DFT results

1. ZrSiO4 [I41/amd]: LDA lattice parameter along the a axis 6.551 Å, lattice parameter c 5.949 Å, D_calc 4.769 g/cm³, mean nearest-neighbor separation 1.707 Å, smallest interatomic separation 1.629 Å; vs expt.: a = 6.616 Å (zircon, X-ray diffraction), density = 4.65 g/cm³ (zircon)
2. zinc-blende CdS [F-43m], (110) surface, 6.2 Å film: PBEsol ionization potential 5.9 eV; vs expt.: CdS (phase not stated): ionisation energy = 6.7 eV (single crystal, (110) face, 1x1 surface)
3. CoNiAl2 [P21]: MEAM (force field) average volume per atom 12 A^3/atom
4. CaZrS3 [R32]: PET-MAD-S 1.6+D3(BJ) (machine-learned potential) average volume per atom 24 A^3/atom
5. In5AlN4AsP [Cm]: SCAN electronic density of states near the Fermi level (within about 0.4 eV) 0.062 states/eV per atom
6. GaInO3 [R3c]: SevenNet-l3i5 (machine-learned potential) average volume per atom 12 A^3/atom; vs expt.: GaInO3 (P63/mmc): volume = 11.42 Å³/atom (diffraction)
7. ScBiSb2Se3Te3 [Pm]: PBE+D3(BJ) average layer spacing d_avg 9.785 Å
8. (11-20) YScInN3 surface [P3m1], 5.0 Å thin film: revPBE conduction band minimum below the vacuum level 2.6 eV
9. BiSbSe3, neutral Va_Se (next to 3 Bi and 3 Sb) in a sheet, 35 atoms per supercell, pure elements as reference: revTPSS (remark: doubtful: it includes the strain energy of another functional's geometry) E_form 1.8 eV
10. VFeCoSi [F-43m]: PET-OMat-S (machine-learned potential) average volume per atom 11 A^3/atom
11. (110) Ir4ZnAlB4 surface [C2/m], 11.3 Å thin film: PBEsol theoretical band gap 0.0 eV
12. ScVSi2 [Pmc2_1]: PBEsol electronic density of states near the Fermi level (within about 0.2 eV) 0.347 states/eV per atom
13. Janus SnSSe, nanosheet, thickness 1 layer: PBE+D3(BJ) m_h* (harmonic average over directions) 0.349 mₑ
14. (11-20) ordered InP0.5As0.5 surface [P3m1], 4.2 Å thin film: PBE (remark: doubtful: it includes the strain energy of another functional's geometry) surface energy γ 0.4 J m⁻²
15. ordered VTa0.5Nb0.5O4 [Immm]: PBE formation energy -2.5 eV/atom
16. CuSnO2 [P4mm], nanosheet, 3L: PBE+D3(BJ) (remark: doubtful) cleaving energy 0.4 J m⁻²